Simulation summary

According to DFT-r2SCAN, BiP9(001) (P21/m, no. 11) has a surface energy of 0.06 J/m^2. At the DFT-r2SCAN level, Ti2ZnN MAX phase shows a crystal density of 5.59 g/cm³, an energy of cohesion of 5.05 eV/atom and a DOS(E_F) of 0.472 per eV per atom. At the DFT-HSE06 level, ilmenite-type manganese metagermanate (R-3, no. 148) shows a max. atomic moment of 4.16 μ_B, a magnetisation μ_0M of 0.00 T and a magnetic energy difference ΔE = E_other − E_FM (lowest-energy other order) of -50 meV per magnetic atom. In experiments on it, the ordered moment is 4.6 μB (for Mn, at 4.2 K, by neutron diffraction, on a powder). At the DFT-r2SCAN level, TaNb2AuC2S (R3m, no. 160) shows a ΔE_f of -0.71 eV/atom. According to DFT-r2SCAN, Mg15Ti16RuO48 (P1) has a modulus of elasticity in shear of 92 GPa and a modulus of elasticity in tension of 236 GPa. According to DFT-r2SCAN, Ag8Cu8Al15TcS32 (P-4) has a crystal density of 3.82 g/cm³, an energy relative to competing phases of 72 meV per atom and an energy of cohesion of 4.11 eV/atom. At the a learned potential, on slabs that it relaxed and DFT didn't level, Sr5RuO8 (Pbam, no. 55) shows a mean surface energy γ of the equilibrium morphology (slabs relaxed by ML force field, not by DFT) of 0.83 J/m^2, a Wulff area fraction of the main facet family from slabs relaxed with a machine-learning potential but not with DFT of 43 %, an equilibrium morphology flatness from MLFF-optimised slabs without DFT re-optimisation of 1.14, a Wulff shape elongation (MLIP-relaxed slabs, no DFT relaxation) of 1.09 and an equilibrium morphology sphericity (slabs optimised by ML potential, not by DFT) of 0.89. According to HSEsol, SrBe4O5 (C2, no. 5) has a V/N of 9.4 Å^3/atom.